Within DFT-r2SCAN, MgAuC3N3 [#12] is found to have a density of 3.80 g/cm³, an energy above competing phases of 402 meV/atom and a cohesive energy of 5.27 eV/atom.
stannite-type SnMgCu2S4 was studied in r2SCAN+rVV10, where its density equals 4.06 g/cm³, its energy above competing phases equals 29 meV/atom and its cohesive energy equals 3.96 eV/atom.
Within DFT-r2SCAN, ZnPS3 [#80] is found to have a volume of 45.3 Å³ per atom.
AcB2Cl [#71] was studied in r2SCAN+rVV10, where its volume equals 18.1 Å³ per atom.
NbNSe [#198] was studied in r2SCANh, where its formation energy equals -0.90 eV per atom.
Within r2SCAN+U, Li2AlVO4 [Imma] is found to have a calculated band gap of 1.17 eV.
CaTa2C3 [P-3m1] was studied in DFT-r2SCAN, where its calculated band gap equals 0.00 eV.
alpha-B2O3 (no spin) was studied in r2SCAN+rVV10, where its volume equals 8.9 Å³ per atom. As measured, B2O3 (P3121) has a volume of 9.05 Å³/atom (diffraction).
intermetallic Y3Co4 [#38] was studied in DFT-PBE, where its density equals 6.43 g/cm³, its energy above competing phases equals 20 meV/atom, its cohesive energy equals 4.84 eV/atom and its states at Fermi level equals 0.88 per eV per atom.
the chromium zirconium niobium nitride CrZr2NbN4 [#123] was studied in DFT-r2SCAN, where its largest atomic moment equals 2.93 μB, its magnetisation equals 0.42 T, its size of the spin polarisation at Fermi level equals 3 % and its lead of parallel spins over the best other order equals 91 meV per magnetic atom.
the sodium titanium arsenide NaTiAs [#129] was studied in DFT-r2SCAN, where its volume equals 20.9 Å³ per atom.
Within r2SCAN+U, the lanthanum manganese vanadium oxide La2MnVO6 [#14] is found to have a calculated band gap of 0.82 eV.
Within DFT-r2SCAN, the ytterbium zirconium fluoride YbZrF6 [#225] is found to have a volume of 19.9 Å³ per atom.
the niobium molybdenum oxide NbMo2O8 [#8] was studied in DFT-r2SCAN, where its density equals 4.50 g/cm³, its energy above competing phases equals 35 meV/atom, its cohesive energy equals 6.00 eV/atom and its states at Fermi level equals 0.11 per eV per atom.
EuLaO2I2 [#51] was studied in DFT-PBEsol, where its energy to lift an f electron into the empty bands, in the Hubbard-I limit equals 8.4 eV.
the magnesium cadmium sulfide Mg3CdS4 [#31] was studied in HSEsol, where its volume equals 22.9 Å³ per atom.